Calculated properties

r2SCAN meta-GGA run on tetragonal NaV2ReO9 (P4/n) finished: formation energy per atom = -2.2 eV/atom
r2SCAN+rVV10 run on trigonal KNaSbF7 (P3) finished: formation energy per atom = -2.7 eV/atom
r2SCAN meta-GGA run on Ac2ZnGeO6 (Fm-3m) finished: magnetic moment = 0.0 μ_B/atom
DFT (PBEsol) run on antiperovskite Sc3InN (Pm-3m) finished: resistivity ρ at 300 K = 20 μΩ cm
r2SCAN meta-GGA run on tetragonal BaAuTl3 (I4mm) finished: mass density = 10.37 g/cm^3, formation energy ΔE_cp relative to the most competing phases = 4 meV atom⁻¹, atomisation energy per atom = 2.75 eV/atom, total DOS at the Fermi energy = 0.52 per eV per atom
r2SCAN+rVV10 run on 3R delafossite YCuO2 finished: mass density = 5.05 g/cm^3, formation energy ΔE_cp relative to the most competing phases = 36 meV atom⁻¹, atomisation energy per atom = 6.16 eV/atom
r2SCAN+rVV10 run on orthorhombic Rb2ZrTe3 (Cmc21) finished: magnetic moment = 0.0 μ_B/atom
r2SCAN+D4 run on trigonal TaNbSe2Cl2 (P3m1) finished: mass density = 6.61 g/cm^3, formation energy ΔE_cp relative to the most competing phases = 36 meV atom⁻¹
r2SCAN+rVV10, for the best-conducting or the mean polarisation run on tetragonal Na2TiNiH6 (P4mm) finished: interband onset energy (interband ε₂ = 1, best-conducting or average polarisation) = 0.49 eV, lowest plasmon energy ħω_p (highest-conductivity or averaged polarization) = 4.73 eV
r2SCAN+D4 run on cubic AlTeBr3Cl4 (P213) finished: formation energy per atom = -1.1 eV/atom
r2SCAN meta-GGA run on rhombohedral LiPt2Be (R-3m) finished: mass density = 12.91 g/cm^3, formation energy ΔE_cp relative to the most competing phases = 181 meV atom⁻¹, atomisation energy per atom = 4.75 eV/atom, total DOS at the Fermi energy = 0.37 per eV per atom
rev-vdW-DF2 run on trigonal Bi2Te2Se (P-3m1) finished: average volume per atom = 34 Å³ per atom
a calculation of effective masses (r2SCAN on HSE06's structure, without spin-orbit coupling) run on monoclinic Cd2P3I (C2/c) finished: avg. m_h* = 0.70 m₀, conduction-band density of states effective mass = 0.48 m₀, electron effective mass in the lightest direction = 0.24 m₀, heaviest principal electron mass = 0.37 m₀, CB to CB+1 separation ΔE at the CBM k-point = 0.97 eV, hole density-of-states effective mass = 1.09 m₀
r2SCAN+rVV10 run on monoclinic NbO2F (P21) finished: magnetic moment = 0.0 μ_B/atom
r2SCAN meta-GGA run on pyrargyrite (Ag3SbS3) (R3c) finished: mass density = 5.63 g/cm^3, formation energy ΔE_cp relative to the most competing phases = 9 meV atom⁻¹, atomisation energy per atom = 3.07 eV/atom; vs experiment: density = 5.85 g/cm³
r2SCAN meta-GGA run on triclinic Zn2Si2O3(PO4)2 (P1) (remark: without LO-TO splitting) finished: top zone-centre optical mode = 1234 1/cm
r2SCAN meta-GGA run on cubic LaB6 (Pm-3m), wavelength: 1550, thickness: 10 finished: CIE b* = -8, C*_ab = 17, solar absorptivity of a planar surface = 45 %, visible light transmittance of a film 10 nm thick = 66 %, energy width of the hyperbolic regime = 0.00 eV, difference in %R between polarizations (λ = 1550 nm) = 0 points
DFT (PBEsol) run on O3-NaScO2 (R-3m) finished: average volume per atom = 12 Å³ per atom; vs experiment: volume = 11.77 Å³/atom (diffraction)
DFT (PBEsol) run on tetragonal MgRh4Ir4 (I4/mmm), wavelength: 633, thickness: 10 finished: smallest principal plasma frequency ħω_p = 4.03 eV, ratio of the second-largest to the largest principal plasma energy = 0.77, reflectance at 633 nm = 74 %, plasmonic figure of merit −ε′/ε″ at 633 nm = 0.68, lightness L* = 88, a* value = 1
HSE06 hybrid DFT run on rhombohedral Ca2ThSb2I2 (R-3m) finished: calculated bandgap energy = 0.9 eV
r2SCAN+rVV10 run on trigonal Hg2InNbF6 (P-31m) finished: smallest principal plasma frequency ħω_p = 0.12 eV, solar absorptivity of a planar surface = 43 %, plasmonic figure of merit −ε′/ε″ at 633 nm = 1.53, reflectance at 633 nm = 55 %
G₀W₀@r2SCAN run on Li2MgZrO4 (I-4m2) finished: minimum direct band gap E_g (G0W0 on r2SCAN) = 5.89 eV, difference between the direct and fundamental band gaps (G0W0 from r2SCAN) = 0.25 eV
HSE06 hybrid DFT run on beta-Si3N4 finished: calculated minimum direct band gap = 6.03 eV, mass density = 3.21 g/cm^3; vs experiment: density = 3200 kg/m³ (β); Si3N4 (c (cubic), Fd-3m): band gap = 4.8 eV
r2SCAN+rVV10 run on orthorhombic K2Hg3Se4 (Pbcn) finished: formation energy per atom = -0.7 eV/atom
r2SCAN meta-GGA run on tetragonal K3TlF4 (I4/mmm) finished: highest hole effective mass in any crystal direction = 19.24 m₀, energy separation between the highest and second-highest valence bands at the VBM k-point = 2.43 eV, minimum CB to CB+1 separation ΔE_min around the CBM = 0.52 eV, minimum splitting between the top two valence bands near the VBM = 2.33 eV, max(⟨m_e*⟩, ⟨m_h*⟩) = 0.93 m₀, heavier-to-lighter carrier mean effective mass ratio = 1.16
HSE06 hybrid DFT run on rhombohedral LiRaBr3 (R-3c) finished: calculated bandgap energy = 5.0 eV
PBEsol, for the best-conducting or the mean polarisation run on cubic Sc2AlGe (Fm-3m), wavelength: 250, thickness: 10 finished: lowest plasmon energy ħω_p (highest-conductivity or averaged polarization) = 14.86 eV
r2SCAN meta-GGA run on AsPSe3 (P3) finished: mass density = 4.49 g/cm^3, formation energy ΔE_cp relative to the most competing phases = 91 meV atom⁻¹, atomisation energy per atom = 2.79 eV/atom
r2SCAN+rVV10, at 300 K with vibrations run on cubic ZrGe (Fm-3m) finished: r2SCAN volume at 300 K including vibrational effects = 20.45 Å³ per atom
r2SCAN meta-GGA run on LiN3 (R-3m) finished: maximum local magnetic moment = 0.08 μB, magnetisation μ_0M = 0.14 T, absolute spin polarisation at the Fermi level = 65 %, lowest energy among non-FM spin configurations, referenced to FM = 6 meV per magnetic atom
r2SCAN meta-GGA run on hexagonal AcIr3Al2 (P6/mmm) finished: average volume per atom = 18 Å³ per atom
r2SCAN meta-GGA run on trigonal RbSrBiO3 (P-3m1) finished: magnetic moment = 0.0 μ_B/atom